Relaxed structures from a DFT study of Ir on Ta's site in Ta3N5 (Cmcm)

They can include metastable forms and reference structures, such as a clean host or a free molecule. Learned potentials proposed many of the starting structures, and made any amorphous part.

A periodic cell (IrN50Ta29), relaxed in HSE06 with forces of up to 0.17 eV/Å left:
80
Lattice="0 -10.2616 0 0 0 10.2984 -9.6807 -5.1308 0" pbc="T T T"
Ta -7.725 -11.617 0.603
Ta -3.871 -11.628 0.605
Ta -9.679 -6.491 0.63
Ta -5.803 -6.502 0.606
Ta -1.948 -6.489 0.607
N 0 -7.085 0.747
N -5.805 -12.237 0.765
N -7.745 -7.102 0.768
N -3.876 -7.108 0.763
N -1.939 -1.971 0.769
N -7.741 -9.772 1.216
N -3.874 -9.779 1.214
N -5.81 -4.649 1.212
N -1.947 -4.641 1.214
N -0.002 -9.771 1.258
Ta -0.01 -8.199 2.503
N -7.745 -12.693 2.571
Ta -7.755 -8.252 2.564
Ta -3.886 -8.258 2.575
N -5.804 -7.574 2.573
N -1.941 -7.558 2.566
Ta -5.819 -3.124 2.575
Ta -1.95 -3.117 2.569
N -3.881 -2.443 2.576
N -0.001 -2.441 2.579
N -7.742 -9.784 3.936
N -3.854 -9.794 3.93
N -5.825 -4.662 3.93
N -1.936 -4.652 3.935
N -9.679 -14.884 3.997
N -5.821 -12.264 4.397
N -7.733 -7.121 4.389
N -3.863 -7.131 4.397
N -0.001 -7.097 4.371
N -1.947 -1.987 4.386
Ta -7.747 -11.632 4.529
Ta -3.877 -11.647 4.53
Ta -5.796 -6.512 4.531
Ta -1.929 -6.501 4.531
Ta -9.673 -6.607 4.615
Ir -0.002 -8.866 5.609
Ta -7.717 -8.904 5.777
Ta -3.839 -8.906 5.774
Ta -5.842 -3.772 5.777
Ta -1.958 -3.771 5.776
N -7.808 -13.438 5.933
N -9.674 -8.293 5.901
N -5.785 -8.312 5.92
N -1.87 -8.302 5.93
N -3.886 -3.179 5.912
N -7.732 -10.753 6.369
N -3.869 -10.757 6.36
N -9.674 -5.634 6.357
N -5.813 -5.627 6.36
N -1.948 -5.619 6.368
N -5.82 -12.967 7.701
Ta -7.761 -12.279 7.724
Ta -3.868 -12.284 7.718
N -7.737 -7.824 7.718
N -3.855 -7.838 7.707
Ta -5.791 -7.152 7.722
Ta -9.672 -7.074 7.695
Ta -1.895 -7.145 7.726
N -1.935 -2.685 7.712
N -9.677 -12.932 7.783
N -7.746 -10.732 9.081
N -3.874 -10.743 9.074
N -9.679 -5.596 9.103
N -5.798 -5.611 9.075
N -1.925 -5.602 9.079
N -7.736 -13.409 9.548
N -5.804 -8.278 9.531
N -1.939 -8.278 9.548
N -3.872 -3.148 9.527
N 0.001 -3.131 9.539
Ta -7.76 -8.872 9.668
Ta -3.873 -8.889 9.675
Ta -0.001 -8.871 9.655
Ta -5.812 -3.759 9.679
Ta -1.927 -3.745 9.673

A periodic cell (IrN50Ta29, charge -1, net moment 1 μB), relaxed in HSE06 with forces of up to 0.15 eV/Å left:
80
Lattice="0 -10.2616 0 0 0 10.2984 -9.6807 -5.1308 0" pbc="T T T"
Ta -7.739 -11.628 0.602
Ta -3.866 -11.637 0.61
Ta -9.679 -6.495 0.637
Ta -5.808 -6.511 0.613
Ta -1.931 -6.506 0.606
N -9.679 -12.234 0.745
N -5.806 -12.244 0.762
N -7.747 -7.11 0.768
N -3.875 -7.114 0.761
N -1.939 -1.978 0.77
N -7.749 -9.785 1.221
N -3.874 -9.785 1.216
N -0.004 -9.773 1.236
N -5.812 -4.655 1.214
N -1.937 -4.656 1.216
N -7.747 -12.683 2.574
Ta -7.776 -8.257 2.579
Ta -3.892 -8.251 2.573
Ta -0.014 -8.233 2.565
N -5.815 -7.578 2.571
N -1.941 -7.553 2.574
Ta -5.817 -3.118 2.576
Ta -1.933 -3.124 2.58
N -0.004 -2.462 2.564
N -3.873 -2.446 2.576
N -7.755 -9.791 3.938
N -3.871 -9.794 3.923
N -0.001 -9.757 3.906
N -5.812 -4.663 3.923
N -1.932 -4.66 3.935
N -5.801 -12.254 4.379
N -7.755 -7.101 4.387
N -3.882 -7.121 4.377
N -0.002 -7.096 4.412
N -1.924 -1.975 4.388
Ta -7.738 -11.657 4.535
Ta -3.857 -11.648 4.529
Ta -5.814 -6.512 4.532
Ta -1.938 -6.521 4.541
Ta -9.672 -6.444 4.613
Ir -0.003 -8.849 5.707
Ta -7.743 -8.901 5.765
Ta -3.858 -8.904 5.758
Ta -5.823 -3.773 5.765
Ta -1.93 -3.769 5.765
N -7.734 -13.441 5.904
N -9.673 -8.319 5.922
N -5.805 -8.293 5.915
N -1.944 -8.308 5.913
N -3.865 -3.16 5.908
N -7.708 -10.755 6.369
N -3.868 -10.755 6.362
N -9.669 -5.629 6.407
N -5.799 -5.625 6.363
N -1.961 -5.624 6.372
N -9.673 -12.958 7.73
N -5.798 -12.97 7.714
Ta -7.739 -12.297 7.695
Ta -3.857 -12.287 7.712
N -7.734 -7.843 7.735
N -3.872 -7.841 7.724
Ta -5.793 -7.157 7.718
Ta -1.909 -7.167 7.701
Ta -9.667 -7.118 7.707
N -1.93 -2.701 7.724
N -7.742 -10.748 9.073
N -3.866 -10.749 9.076
N -9.676 -5.618 9.104
N -5.804 -5.618 9.078
N -1.927 -5.615 9.076
N -7.737 -13.421 9.53
N -9.678 -8.283 9.544
N -5.805 -8.288 9.539
N -1.934 -8.291 9.532
N -3.868 -3.157 9.532
Ta -9.679 -14.029 9.661
Ta -7.754 -8.893 9.671
Ta -3.872 -8.893 9.675
Ta -5.809 -3.764 9.68
Ta -1.929 -3.761 9.674

A periodic cell (IrN50Ta29, charge -2), relaxed in HSE06 with forces of up to 0.10 eV/Å left:
80
Lattice="0 -10.2616 0 0 0 10.2984 -9.6807 -5.1308 0" pbc="T T T"
Ta -7.746 -11.627 0.601
Ta -3.862 -11.637 0.611
Ta -9.679 -6.495 0.639
Ta -5.812 -6.51 0.615
Ta -1.925 -6.498 0.6
N 0 -7.097 0.737
N -5.806 -12.242 0.762
N -7.747 -7.105 0.77
N -3.874 -7.112 0.759
N -1.939 -1.974 0.771
N -7.753 -9.788 1.224
N -3.875 -9.784 1.215
N -0.003 -9.767 1.215
N -5.808 -4.653 1.214
N -1.933 -4.655 1.222
N -7.74 -12.675 2.577
Ta -7.787 -8.255 2.584
Ta -3.894 -8.241 2.568
Ta -0.012 -8.235 2.594
N -5.822 -7.573 2.569
N -1.944 -7.547 2.574
Ta -5.811 -3.109 2.576
Ta -1.921 -3.123 2.586
N -0.004 -2.475 2.552
N -3.863 -2.44 2.575
N -0.003 -9.751 3.84
N -7.742 -9.785 3.943
N -3.882 -9.79 3.916
N -5.801 -4.657 3.918
N -1.945 -4.655 3.942
N -5.785 -12.246 4.365
N -7.77 -7.078 4.386
N -3.898 -7.113 4.36
N -0.002 -7.052 4.412
N -1.909 -1.955 4.39
Ta -7.734 -11.666 4.55
Ta -3.847 -11.642 4.532
Ta -5.826 -6.506 4.533
Ta -1.947 -6.533 4.555
Ta -9.673 -6.363 4.644
Ta -3.884 -8.906 5.745
Ir -0.004 -8.81 5.723
Ta -7.756 -8.901 5.761
Ta -5.801 -3.776 5.757
Ta -1.92 -3.766 5.758
N -7.674 -13.429 5.889
N -9.675 -8.322 5.93
N -5.826 -8.27 5.91
N -2.01 -8.294 5.899
N -3.848 -3.141 5.907
N -7.708 -10.752 6.377
N -3.876 -10.753 6.365
N -5.79 -5.623 6.365
N -1.961 -5.62 6.376
N -9.674 -5.616 6.457
N -5.784 -12.971 7.725
N -9.674 -12.94 7.713
Ta -7.737 -12.312 7.679
Ta -3.854 -12.285 7.714
N -7.734 -7.851 7.745
N -3.894 -7.845 7.734
Ta -5.803 -7.155 7.72
Ta -1.915 -7.185 7.677
Ta -9.672 -7.111 7.703
N -1.934 -2.705 7.736
N -7.736 -10.748 9.073
N -3.867 -10.745 9.078
N -9.676 -5.615 9.113
N -5.809 -5.614 9.079
N -1.938 -5.619 9.07
N -7.736 -13.424 9.521
N -5.811 -8.286 9.549
N -1.936 -8.291 9.52
N -3.864 -3.156 9.54
N 0 -3.161 9.556
Ta -9.679 -14.025 9.666
Ta -7.762 -8.895 9.667
Ta -3.879 -8.887 9.674
Ta -5.806 -3.76 9.681
Ta -1.925 -3.772 9.672

A periodic cell (IrN50Ta29, net moment 2 μB), relaxed in HSE06 with forces of up to 0.12 eV/Å left:
80
Lattice="0 -10.2616 0 0 0 10.2984 -9.6807 -5.1308 0" pbc="T T T"
Ta -7.739 -11.631 0.609
Ta -3.871 -11.632 0.609
Ta -9.679 -6.493 0.631
Ta -5.805 -6.506 0.61
Ta -1.936 -6.501 0.612
N -0.001 -7.101 0.749
N -5.809 -12.241 0.764
N -7.747 -7.106 0.766
N -3.874 -7.112 0.763
N -1.939 -1.975 0.766
N -7.754 -9.779 1.214
N -3.872 -9.781 1.214
N -5.815 -4.652 1.212
N -1.935 -4.647 1.213
N -0.003 -9.776 1.254
N -7.755 -12.686 2.576
Ta -7.758 -8.253 2.567
Ta -3.884 -8.252 2.572
Ta -0.013 -8.24 2.56
N -5.81 -7.578 2.571
N -1.937 -7.551 2.573
Ta -5.825 -3.122 2.572
Ta -1.95 -3.121 2.568
N -3.88 -2.448 2.572
N -0.005 -2.431 2.578
N -7.75 -9.786 3.934
N -3.87 -9.795 3.925
N -5.812 -4.664 3.924
N -1.93 -4.655 3.932
N -0.008 -9.741 3.981
N -5.813 -12.256 4.386
N -7.745 -7.112 4.38
N -3.872 -7.127 4.387
N -0.003 -7.093 4.417
N -1.938 -1.982 4.382
Ta -7.746 -11.635 4.537
Ta -3.876 -11.649 4.528
Ta -5.804 -6.516 4.527
Ta -1.934 -6.501 4.535
Ta -9.678 -6.528 4.561
Ir -0.005 -8.844 5.73
Ta -7.74 -8.893 5.768
Ta -3.867 -8.907 5.758
Ta -5.816 -3.778 5.762
Ta -1.939 -3.761 5.771
N -7.764 -13.459 5.906
N -9.675 -8.262 5.902
N -5.805 -8.298 5.914
N -1.909 -8.329 5.911
N -3.868 -3.168 5.911
N -3.876 -10.755 6.359
N -7.732 -10.748 6.368
N -9.667 -5.583 6.375
N -5.798 -5.625 6.359
N -1.947 -5.618 6.366
N -5.808 -12.967 7.707
N -9.674 -12.942 7.747
Ta -7.739 -12.279 7.717
Ta -3.861 -12.281 7.718
N -7.741 -7.82 7.721
N -3.861 -7.84 7.71
Ta -5.788 -7.151 7.72
Ta -9.665 -7.089 7.712
Ta -1.909 -7.146 7.723
N -1.925 -2.686 7.717
N -7.743 -10.74 9.075
N -3.869 -10.746 9.074
N -9.678 -5.598 9.102
N -5.799 -5.614 9.075
N -1.927 -5.609 9.074
N -7.738 -13.413 9.537
N -9.678 -8.266 9.534
N -5.805 -8.284 9.53
N -1.935 -8.281 9.537
N -3.868 -3.153 9.528
Ta -7.755 -8.881 9.671
Ta -3.873 -8.892 9.675
Ta 0.001 -8.876 9.671
Ta -5.809 -3.76 9.677
Ta -1.928 -3.753 9.674

A periodic cell (IrN50Ta29, charge +2, net moment 2 μB), relaxed in HSE06 with forces of up to 0.15 eV/Å left:
80
Lattice="0 -10.2616 0 0 0 10.2984 -9.6807 -5.1308 0" pbc="T T T"
Ta -7.728 -11.639 0.611
Ta -3.875 -11.628 0.602
Ta -9.68 -6.496 0.63
Ta -5.8 -6.501 0.605
Ta -1.948 -6.506 0.615
N -5.808 -12.246 0.761
N -7.749 -7.118 0.77
N -3.873 -7.115 0.761
N -0.001 -7.117 0.757
N -1.934 -1.985 0.768
N -7.709 -9.781 1.217
N -3.851 -9.781 1.21
N -0.003 -9.788 1.247
N -5.83 -4.653 1.206
N -1.972 -4.649 1.215
Ta -0.009 -8.216 2.537
N -7.755 -12.686 2.565
Ta -7.692 -8.265 2.566
Ta -3.863 -8.259 2.579
N -5.791 -7.588 2.576
N -1.931 -7.549 2.566
Ta -5.837 -3.129 2.574
Ta -2.004 -3.134 2.567
N -3.894 -2.457 2.574
N -0.001 -2.416 2.597
N -7.772 -9.771 3.939
N -3.878 -9.79 3.929
N -5.809 -4.661 3.925
N -1.909 -4.637 3.936
N -9.678 -14.899 4.025
N -5.833 -12.257 4.397
N -7.726 -7.097 4.377
N -3.848 -7.125 4.4
N 0 -7.147 4.391
Ta -9.675 -6.629 4.389
N -1.956 -1.963 4.378
Ta -7.765 -11.628 4.531
Ta -3.898 -11.637 4.527
Ta -5.775 -6.507 4.532
Ta -1.909 -6.493 4.531
Ta -7.741 -8.873 5.768
Ta -3.867 -8.898 5.766
Ir -0.003 -8.947 5.78
Ta -5.822 -3.772 5.759
Ta -1.946 -3.74 5.772
N -7.818 -13.428 5.899
N -5.8 -8.31 5.913
N -1.855 -8.294 5.893
N -9.679 -8.146 5.898
N -3.881 -3.179 5.91
N -3.872 -10.75 6.356
N -7.765 -10.732 6.359
N -5.809 -5.623 6.358
N -1.914 -5.601 6.36
N -9.677 -5.45 6.434
N -9.677 -12.978 7.718
N -5.834 -12.958 7.686
Ta -7.747 -12.257 7.724
Ta -3.878 -12.28 7.715
N -7.737 -7.81 7.726
N -3.839 -7.824 7.684
Ta -5.778 -7.149 7.721
Ta -1.907 -7.122 7.727
N -1.939 -2.684 7.722
Ta -9.665 -7.195 7.84
N -3.869 -10.75 9.074
N -7.751 -10.738 9.081
N -9.675 -5.617 9.08
N -5.805 -5.619 9.077
N -1.923 -5.606 9.081
N -7.751 -13.402 9.535
N -9.678 -8.293 9.526
N -5.788 -8.292 9.518
N -1.927 -8.272 9.533
N -3.887 -3.158 9.518
Ta -7.71 -8.897 9.691
Ta -3.857 -8.899 9.682
Ta -0.002 -8.871 9.681
Ta -5.825 -3.763 9.678
Ta -1.971 -3.762 9.689

A periodic cell (IrN50Ta29, charge +1, net moment 3 μB), relaxed in HSE06 with forces of up to 0.16 eV/Å left:
80
Lattice="0 -10.2616 0 0 0 10.2984 -9.6807 -5.1308 0" pbc="T T T"
Ta -7.735 -11.628 0.604
Ta -3.869 -11.632 0.607
Ta -9.678 -6.497 0.626
Ta -5.806 -6.502 0.607
Ta -1.942 -6.498 0.608
N -5.809 -12.241 0.765
N -7.75 -7.113 0.768
N -3.874 -7.11 0.764
N -0.001 -7.107 0.755
N -1.933 -1.98 0.769
N -7.743 -9.778 1.216
N -3.861 -9.781 1.211
N -0.002 -9.772 1.244
N -5.823 -4.65 1.211
N -1.94 -4.646 1.214
Ta -0.01 -8.222 2.546
N -7.758 -12.684 2.58
Ta -7.738 -8.257 2.569
Ta -3.877 -8.254 2.571
N -5.807 -7.586 2.574
N -1.929 -7.548 2.576
Ta -5.826 -3.124 2.572
Ta -1.963 -3.125 2.57
N -3.878 -2.455 2.576
N -0.002 -2.398 2.599
N -7.773 -9.784 3.937
N -3.877 -9.793 3.923
N -5.804 -4.662 3.924
N -1.906 -4.652 3.935
N -0.004 -9.74 4.001
N -5.816 -12.25 4.386
N -7.743 -7.105 4.381
N -3.867 -7.122 4.386
N -1.938 -1.973 4.382
Ta -7.743 -11.639 4.54
Ta -3.88 -11.643 4.53
N -0.003 -7.157 4.453
Ta -9.676 -6.557 4.494
Ta -5.795 -6.511 4.53
Ta -1.935 -6.504 4.538
Ir -0.005 -8.887 5.744
Ta -7.742 -8.886 5.768
Ta -3.87 -8.914 5.755
Ta -5.814 -3.783 5.76
Ta -1.938 -3.753 5.771
N -7.748 -13.464 5.905
N -5.814 -8.295 5.915
N -1.927 -8.333 5.907
N -9.676 -8.197 5.907
N -3.862 -3.164 5.912
N -3.883 -10.757 6.361
N -7.743 -10.745 6.365
N -5.794 -5.627 6.36
N -1.94 -5.614 6.364
N -9.676 -5.505 6.401
N -9.677 -12.991 7.669
N -5.809 -12.954 7.707
Ta -7.731 -12.283 7.708
Ta -3.863 -12.279 7.72
N -7.747 -7.82 7.728
N -3.863 -7.826 7.708
Ta -1.924 -7.15 7.71
Ta -5.791 -7.148 7.721
N -1.925 -2.686 7.722
Ta -9.668 -7.128 7.766
N -7.75 -10.743 9.074
N -3.865 -10.746 9.078
N -9.676 -5.599 9.087
N -5.806 -5.615 9.078
N -1.924 -5.611 9.073
N -7.747 -13.406 9.526
N -9.679 -8.264 9.529
N -5.802 -8.288 9.529
N -1.927 -8.274 9.527
N -3.873 -3.157 9.528
Ta -7.739 -8.891 9.676
Ta -3.868 -8.892 9.677
Ta 0 -8.872 9.679
Ta -5.814 -3.761 9.678
Ta -1.943 -3.76 9.678

A periodic cell (IrN50Ta29, charge +6, net moment 2 μB), relaxed in HSE06 with forces of up to 0.23 eV/Å left:
80
Lattice="0 -10.2616 0 0 0 10.2984 -9.6807 -5.1308 0" pbc="T T T"
Ta -7.737 -11.623 0.615
Ta -3.896 -11.637 0.605
Ta -9.633 -6.558 0.633
Ta -5.738 -6.492 0.611
Ta -1.916 -6.514 0.678
N -1.927 -1.994 0.739
N -9.659 -12.297 0.795
N -5.831 -12.257 0.754
N -7.692 -7.125 0.751
N -3.818 -7.125 0.781
N -9.654 -14.954 1.235
N -7.669 -9.785 1.211
N -3.816 -9.787 1.208
N -5.85 -4.651 1.201
N -1.973 -4.651 1.225
Ta -7.62 -8.265 2.538
N -9.659 -7.545 2.529
Ta -2.02 -3.108 2.528
Ta -9.64 -13.432 2.575
N -7.773 -12.683 2.611
Ta -3.815 -8.294 2.596
N -5.727 -7.596 2.587
N -1.875 -7.55 2.592
Ta -5.831 -3.133 2.557
N -3.897 -2.448 2.554
N -3.826 -9.791 3.947
N -7.784 -9.745 3.924
N -5.718 -4.653 3.916
N -1.905 -4.598 3.901
N -9.524 -14.928 4.112
N -7.695 -7.092 4.336
Ta -9.637 -6.624 4.258
N -5.809 -12.238 4.375
Ta -1.936 -6.382 4.416
N -1.94 -1.999 4.367
Ta -7.685 -11.571 4.493
Ta -3.883 -11.643 4.512
N -3.779 -7.175 4.495
N -0.016 -7.214 4.518
Ta -5.761 -6.484 4.506
Ir -9.433 -13.865 5.776
Ta -4.111 -8.923 5.791
Ta -7.82 -8.833 5.769
Ta -5.709 -3.784 5.753
Ta -1.904 -3.687 5.788
N -7.67 -13.38 5.879
N -5.898 -8.316 5.908
N -9.675 -7.952 5.902
N -3.821 -3.183 5.903
N -1.889 -9.347 6.11
N -7.843 -10.702 6.336
N -1.833 -5.666 6.284
N -5.798 -5.628 6.337
N -4.067 -10.793 6.352
N -1.127 -10.141 6.413
N -0.014 -7.722 7.495
N -3.771 -7.783 7.557
N -5.814 -12.945 7.683
Ta -3.89 -12.261 7.731
Ta -7.685 -12.168 7.731
Ta -5.783 -7.1 7.746
N -1.939 -2.73 7.738
N -7.715 -7.803 7.756
Ta -1.944 -6.937 7.829
Ta -9.669 -7.238 7.948
N -9.65 -5.622 9.022
N -7.686 -10.724 9.085
N -3.816 -10.748 9.079
N -5.769 -5.615 9.079
N -1.942 -5.579 9.123
N -7.79 -13.401 9.46
N -5.71 -8.289 9.497
N -1.867 -8.266 9.498
N -3.91 -3.158 9.537
N -9.654 -8.311 9.556
Ta -7.618 -8.874 9.682
Ta -3.791 -8.909 9.706
Ta -5.848 -3.755 9.677
Ta -2.017 -3.707 9.732
Ta -9.664 -14.034 9.771

A periodic cell (IrN50Ta29, charge +5, net moment 3 μB), relaxed in HSE06 with forces of up to 0.74 eV/Å left:
80
Lattice="0 -10.2616 0 0 0 10.2984 -9.6807 -5.1308 0" pbc="T T T"
Ta -7.739 -11.622 0.602
Ta -3.895 -11.636 0.601
Ta -9.628 -6.541 0.625
Ta -5.742 -6.49 0.605
N -5.829 -12.256 0.749
N -7.693 -7.121 0.748
Ta -1.923 -6.509 0.674
N -1.922 -1.989 0.736
N -9.663 -12.279 0.799
N -3.826 -7.124 0.775
N -9.656 -14.942 1.241
N -7.674 -9.78 1.201
N -3.83 -9.786 1.206
N -5.852 -4.653 1.2
N -1.981 -4.643 1.224
Ta -7.619 -8.267 2.538
N -9.654 -7.536 2.535
Ta -2.016 -3.099 2.527
Ta -9.646 -13.403 2.599
N -7.764 -12.686 2.599
Ta -3.812 -8.296 2.604
N -5.728 -7.599 2.585
N -1.891 -7.545 2.577
Ta -5.834 -3.131 2.558
N -3.895 -2.444 2.551
N -7.761 -9.743 3.927
N -5.711 -4.661 3.913
N -1.886 -4.585 3.897
N -3.791 -9.795 3.954
N -9.561 -14.92 4.105
N -7.688 -7.083 4.336
Ta -9.634 -6.616 4.265
N -5.815 -12.247 4.366
Ta -1.908 -6.372 4.411
N -1.941 -1.995 4.368
Ta -7.713 -11.582 4.507
Ta -3.891 -11.648 4.519
N -3.772 -7.184 4.489
N -0.017 -7.14 4.46
Ta -5.744 -6.492 4.506
Ta -5.747 -3.782 5.748
Ir -9.497 -13.912 5.787
Ta -4.073 -8.925 5.803
Ta -7.808 -8.833 5.76
Ta -1.914 -3.678 5.787
N -7.675 -13.378 5.874
N -5.875 -8.334 5.91
N -9.672 -7.956 5.9
N -3.829 -3.176 5.902
N -1.828 -9.45 6.202
N -7.832 -10.693 6.345
N -1.863 -5.654 6.281
N -5.804 -5.633 6.333
N -4.103 -10.799 6.354
N -1.054 -10.252 6.542
N -0.03 -7.725 7.493
N -3.761 -7.787 7.561
N -5.816 -12.957 7.697
Ta -3.902 -12.268 7.721
Ta -7.709 -12.198 7.7
N -7.72 -7.784 7.746
Ta -5.783 -7.105 7.739
N -1.941 -2.738 7.739
Ta -1.927 -6.935 7.819
Ta -9.678 -7.199 7.921
N -9.644 -5.607 9.042
N -7.702 -10.726 9.072
N -3.81 -10.748 9.075
N -5.762 -5.615 9.073
N -1.921 -5.575 9.118
N -7.789 -13.397 9.464
N -9.655 -8.293 9.532
N -5.717 -8.293 9.488
N -1.874 -8.259 9.508
N -3.905 -3.159 9.539
Ta -7.634 -8.88 9.666
Ta -3.793 -8.907 9.7
Ta -5.846 -3.752 9.673
Ta -2.006 -3.701 9.724
Ta -9.667 -14.019 9.779

A periodic cell (IrN50Ta29, charge +5, net moment 1 μB), relaxed in HSE06 with forces of up to 0.31 eV/Å left:
80
Lattice="0 -10.2616 0 0 0 10.2984 -9.6807 -5.1308 0" pbc="T T T"
Ta -7.736 -11.626 0.614
Ta -3.891 -11.633 0.605
Ta -9.633 -6.508 0.619
Ta -5.744 -6.486 0.61
Ta -1.92 -6.514 0.673
N -1.92 -1.982 0.744
N -9.662 -12.274 0.757
N -5.821 -12.251 0.765
N -7.7 -7.116 0.753
N -3.834 -7.118 0.781
N -9.662 -14.93 1.203
N -7.66 -9.779 1.209
N -3.824 -9.783 1.208
N -5.844 -4.649 1.208
N -1.997 -4.642 1.225
Ta -7.629 -8.265 2.536
N -9.658 -7.534 2.527
Ta -2.015 -3.105 2.53
Ta -9.649 -13.433 2.562
N -7.777 -12.68 2.598
Ta -3.815 -8.291 2.596
N -5.732 -7.599 2.592
N -1.883 -7.539 2.573
Ta -5.836 -3.128 2.56
N -3.896 -2.449 2.563
N -7.804 -9.755 3.923
N -3.808 -9.791 3.945
N -5.722 -4.655 3.92
N -1.859 -4.603 3.899
N -9.553 -14.922 4.052
Ta -9.636 -6.608 4.247
N -7.695 -7.092 4.337
N -5.826 -12.24 4.386
Ta -1.917 -6.391 4.421
N -1.941 -1.993 4.37
Ta -7.713 -11.584 4.502
Ta -3.887 -11.639 4.511
N -3.774 -7.176 4.493
N -0.029 -7.241 4.497
Ta -5.762 -6.487 4.507
Ir -9.434 -13.934 5.778
Ta -4.092 -8.919 5.805
Ta -7.818 -8.844 5.769
Ta -5.713 -3.783 5.763
Ta -1.902 -3.688 5.791
N -7.7 -13.412 5.896
N -5.889 -8.328 5.906
N -9.673 -7.959 5.904
N -3.825 -3.188 5.898
N -1.854 -9.387 6.119
N -7.836 -10.71 6.339
N -1.862 -5.656 6.284
N -5.79 -5.632 6.34
N -4.076 -10.797 6.352
N -1.094 -10.185 6.451
N -3.758 -7.799 7.554
N -0.012 -7.746 7.649
N -5.819 -12.964 7.685
Ta -3.901 -12.265 7.729
Ta -7.736 -12.186 7.747
Ta -5.772 -7.109 7.746
N -1.943 -2.729 7.734
N -7.713 -7.8 7.751
Ta -1.883 -6.935 7.831
Ta -9.669 -7.228 7.93
N -9.644 -5.608 8.999
N -7.709 -10.721 9.08
N -3.821 -10.746 9.078
N -5.76 -5.614 9.077
N -1.887 -5.569 9.117
N -7.755 -13.389 9.5
N -9.655 -8.302 9.543
N -5.721 -8.285 9.496
N -1.902 -8.245 9.527
N -3.9 -3.153 9.542
Ta -9.667 -13.986 9.68
Ta -7.634 -8.873 9.683
Ta -3.8 -8.9 9.702
Ta -5.834 -3.751 9.676
Ta -2.005 -3.704 9.732

A periodic cell (IrN50Ta29, charge +6), relaxed in DD-RSH-CAM with forces of up to 0.38 eV/Å left:
80
Lattice="0 -10.2616 0 0 0 10.2984 -9.6807 -5.1308 0" pbc="T T T"
Ta -7.729 -11.625 0.629
Ta -3.895 -11.624 0.604
Ta -9.644 -6.503 0.628
Ta -5.749 -6.481 0.605
Ta -1.937 -6.508 0.67
N -1.925 -1.981 0.747
N -9.668 -12.268 0.761
N -5.821 -12.249 0.767
N -7.706 -7.117 0.751
N -3.84 -7.118 0.775
N -9.655 -14.928 1.222
N -7.658 -9.774 1.207
N -3.82 -9.779 1.206
N -5.845 -4.645 1.202
N -2.011 -4.639 1.22
Ta -9.659 -13.398 2.513
Ta -7.628 -8.256 2.53
N -9.662 -7.54 2.536
Ta -2.025 -3.109 2.525
N -7.775 -12.676 2.589
Ta -3.819 -8.291 2.594
N -5.735 -7.593 2.59
N -1.892 -7.528 2.566
Ta -5.832 -3.135 2.561
N -3.902 -2.452 2.567
N -3.82 -9.79 3.942
N -7.778 -9.747 3.918
N -5.724 -4.662 3.918
N -1.854 -4.603 3.903
N -9.618 -14.906 4.092
Ta -9.652 -6.642 4.26
N -5.834 -12.254 4.4
N -7.702 -7.095 4.351
Ta -1.914 -6.393 4.417
N -1.946 -1.989 4.372
Ta -7.709 -11.557 4.478
Ta -3.887 -11.629 4.51
N -0.018 -7.253 4.491
N -3.77 -7.181 4.494
Ta -5.756 -6.493 4.498
Ir -9.358 -13.964 5.733
Ta -4.092 -8.908 5.808
Ta -7.812 -8.839 5.783
Ta -5.653 -3.798 5.769
Ta -1.892 -3.703 5.796
N -7.684 -13.476 5.885
N -5.883 -8.336 5.907
N -9.674 -7.971 5.901
N -3.807 -3.19 5.904
N -1.822 -9.422 6.197
N -4.053 -10.791 6.349
N -7.854 -10.723 6.32
N -1.857 -5.662 6.279
N -5.763 -5.643 6.336
N -1.074 -10.223 6.481
N -3.756 -7.795 7.557
N -0.01 -7.762 7.622
N -5.841 -12.953 7.656
Ta -3.901 -12.252 7.735
N -7.714 -7.797 7.741
Ta -5.77 -7.104 7.746
N -1.945 -2.708 7.732
Ta -7.742 -12.144 7.764
Ta -1.89 -6.934 7.83
Ta -9.675 -7.227 7.942
N -9.651 -5.607 9.019
N -7.712 -10.713 9.083
N -3.832 -10.742 9.079
N -5.777 -5.611 9.074
N -1.899 -5.563 9.112
N -7.763 -13.378 9.503
N -9.661 -8.305 9.54
N -5.723 -8.282 9.495
N -1.896 -8.241 9.527
N -3.911 -3.149 9.528
Ta -9.664 -13.986 9.668
Ta -7.635 -8.857 9.687
Ta -3.8 -8.895 9.7
Ta -5.843 -3.75 9.675
Ta -2.012 -3.7 9.729
